compound & space group & case & method & remark & result & experiment \\
\hline
rock-salt AgCl & Fm-3m & +1% biaxial strain in the (001) plane, other dimensions held & GW (G0W0@LDA) & - & calculated band gap 2.32 eV & unstrained AgCl (Fm-3m): band gap = 3.0 eV \\
ordered MoSe₀.₅Te₁.₅ & No. 156 & -1% uniaxial strain along [0001] & rVV10 & - & unit cell dimension a 3.540 Å; c-axis length 13.81 Å; density 7.242 g cm⁻³; average nearest-neighbor distance ⟨dNN⟩ 2.704 Å; shortest Se–neighbor distance in the first coordination shell 2.601 Å; first-shell Se bond distance (max.) 2.601 Å & - \\
Fe3Pt3PdNi5 & Pm & - & PBE & - & unit cell dimension a 5.274 Å; b 3.711 Å; c-axis length 8.329 Å; density 12.36 g cm⁻³; average nearest-neighbor distance ⟨dNN⟩ 2.538 Å; ∠(a, c) of the conventional cell 108.2 deg & - \\
Ge₂MoSi₂W & No. 8 & +2.4% biaxial strain in the (010) plane & PET-OMAD-S (machine-learned potential) & - & V/N 14.6 Å^3/atom & - \\
InSe (indium monoselenide) & No. 140 & on the lattice of InTe & LDA & - & minimum optical phonon frequency ω_min at the Γ point (imaginary modes negative) -37.98 1/cm & - \\
ordered Ge₀.₁Si₀.₉ & No. 82 & - & GW (G0W0@PBE) & - & calculated band gap 1.03 eV & - \\
WCr₃O₁₂ (tungsten chromium oxide) & No. 6 & +3.6% biaxial strain in the (001) plane & rev-vdW-DF2 & - & V/N 12.3 Å^3/atom & - \\
Nb2Se5 & C2/m & - & PBEsol & - & average first-shell bond length around the Se site 2.514 Å & - \\
CPbPtSn & No. 156 & - & LDA & doubtful: it includes the strain energy of another functional's geometry & formation enthalpy 0.66 eV/atom & - \\
CdZnSn2O6 & R3 & - & PBE & - & me* 0.16 m_0 & - \\
BaAl₂ZrO₆ (barium aluminum zirconium oxide) & No. 123 & - & MACE-MPA-0 (machine-learned potential) & - & formation enthalpy -2.96 eV/atom & - \\
MgCrO₃ (magnesium chromium oxide) & No. 221 & on the lattice of MgVO3 & r2SCAN & - & net magnetization 0.40 μB per atom & - \\
B2 HfCo & Pm-3m & - & PBE & without LO-TO splitting & highest phonon wavenumber at q = 0 (without LO–TO splitting) 170 1/cm & - \\
AlN (aluminum nitride) & - & freestanding sheet & PBE0@PBE & - & calculated Eg^dir 5.593 eV & - \\
V5Si3 & P63/mcm & - & WC & doubtful & net magnetization 0.00 μB per atom & - \\
ordered Mg₀.₅Zn₀.₅O & No. 166 & R-3m order with 12% unlike pairs & PBE & - & energy relative to the R-3m ordering with 25% unlike pairs 1.632 meV per atom & - \\